Simulation summary

Q: What does r²SCAN+D3(BJ) give for PtPdSe₄ in C2/m, #12 (biaxial ε_∥ = -1.5%, (100) plane)?
A: The lattice constant a is 12.07 Å, the lattice constant b is 3.688 Å, the lattice constant c is 6.387 Å, the density is 8.485 g/cm³, the mean distance to the nearest neighbour is 2.501 Å and the shortest distance from Pt to its first shell of neighbours is 2.497 Å.

Task: estimate the r²SCAN+SOC result for Ru₃CuAl₄ in P4/mmm, #123.
Answer: formation energy -0.67 eV/atom

Q: What does PBEsol give for MgS in P3m1, #156?
A: The static dielectric constant is 6.7.
Experiment gives MgS (rock salt, Fm-3m) a static permittivity of 11.

Q: What does HSE06 give for SrRu₂O₆ in P3̄1m, #162 (biaxial ε_∥ = -3%, (0001) plane)?
A: The volume is 13.3 Å³/atom.

Task: estimate the PBEsol result for Ca₂ZnC₃N₆ in C2/m, #12 (external pressure of 16 GPa) (remark: without LO-TO splitting).
Answer: highest zone-center phonon 2155 cm-1

Q: What does r2SCAN give for wurtzite BAs in P6₃mc, #186 (biaxial ε_∥ = -0.5%, (101̄0) plane)?
A: The volume is 13.6 Å³/atom.
Measurements on unstrained BAs (F-43m) find a volume of 13.63 Å³/atom (diffraction).

Q: What does Stillinger-Weber (force field) give for ordered Cd₀.₂₅Zn₀.₇₅Se₀.₇₅Te₀.₂₅ in Cm, #8?
A: The volume is 25.3 Å³/atom.

Task: estimate the HLE16 result for Ca₂In₂O₅ in I4̄2m, #121.
Answer: electron effective mass 0.45 m_e

Task: estimate the PBEsol result for Al₂CO in R3̄m, #166.
Answer: electron effective mass 0.28 m_e

Q: What does HSE03 give for ZrTa3C4 in Cmmm?
A: The theoretical band gap is 0.00 eV.

Q: What does HSE12s give for Pb₂CdS₂Se in P3̄m1, #164 (external pressure of 1 GPa)?
A: The theoretical smallest direct gap is 1.236 eV.

Task: estimate the PET-OMat-S+D3(BJ) (machine-learned potential) result for PtSeSO8 in Cm (-0.8% biaxial strain in the (010) plane) (remark: without LO-TO splitting).
Answer: highest zone-center phonon 1271 cm-1

Task: estimate the mBEEF result for CdTi₄SnC₂ in P6̄m2, #187.
Answer: volume 14.7 Å³/atom

Task: estimate the WC result for Mg₄Pt₃AuGa₂ in C2, #5 (biaxial ε_∥ = +1%, (001) plane).
Answer: volume 18.0 Å³/atom

Task: estimate the BLYP result for Sr2Ca2SbBiO in I4mm.
Answer: theoretical band gap 0.98 eV

Task: estimate the r2SCAN result for kesterite-type Cu₂ZnGeS₄.
Answer: volume 18.5 Å³/atom

Task: estimate the r2SCAN result for CaGeF4 in Amm2.
Answer: volume 14.1 Å³/atom

Task: estimate the HSE06 result for RhGeO₄ in Cmmm, #65 (+2% uniaxial deformation along [010]) (remark: without LO-TO splitting).
Answer: highest zone-center phonon 803 cm-1

Q: What does MACE-MPA-0 (machine-learned potential) give for Na₃Ag₃Sb₂ in R3̄m, #166 (+2% strain along [0001], no Poisson relaxation) (remark: without LO-TO splitting)?
A: The highest zone-center phonon is 190 cm-1.

Q: What does r2SCAN give for In2Ga2SeS3 in Pm?
A: The electron effective mass is 0.40 m_e.

Task: estimate the HSE06 result for Sr₄MnCuO₆ in C2/m, #12.
Answer: magnetic moment 0.33 μB/atom

Q: What does PBEsol give for ordered Ge₀.₅Si₃.₅C in R3m, #160 (biaxial ε_∥ = -3%, (0001) plane)?
A: The strain normal to the (0001) plane is 1.922 %.

Task: estimate the vdW-DF3-opt1 result for CuAu-I ordered In₀.₅Ga₀.₅As (remark: doubtful: it includes the strain energy of another functional's geometry).
Answer: energy relative to the P3m1 structure -20.15 meV/atom

Q: What does PET-OMAD-S (machine-learned potential) give for LaPtGa₃ in I4mm, #107?
A: The lowest optical phonon at the zone centre (negative if imaginary) is 60.15 cm⁻¹.

Task: estimate the r2SCAN result for Hf₂CCd in R3m, #160.
Answer: formation energy -0.64 eV/atom

Q: What does LC-ωPBE give for rock-salt AlN (ε_biax = +1% in the (001) plane, all other strains zero)?
A: The theoretical band gap is 11.35 eV.
Experimentally, unstrained AlN (2H, P63mc) has a band gap of 6.2 eV (direct).

Q: What does PBEsol give for LaAgSi in I4₁md, #109?
A: The lowest optical phonon at the zone centre (negative if imaginary) is 76.53 cm⁻¹.

Q: What does MACE-MPA-0+D3(BJ) (machine-learned potential) give for MgYScHfO₆ in R3, #146 (biaxial ε_∥ = -2.4%, (0001) plane)?
A: The volume is 11.9 Å³/atom.

Q: What does r2SCAN give for HfRuCoAl in F-43m?
A: The volume is 14.3 Å³/atom.

Q: What does PBEsol give for ScBSe₃ in R3̄c, #167?
A: The electron effective mass is 0.73 m_e.

Q: What does rVV10 give for N2Se3O in Cc?
A: The shear modulus (Hill average) is 7.32 GPa, the Young's modulus (Hill average) is 19.22 GPa and the Poisson's ratio (Hill average) is 0.314.

Task: estimate the PBEsol result for Cs₃SO₄F in P4̄3m, #215 (remark: without LO-TO splitting).
Answer: highest zone-center phonon 1057 cm-1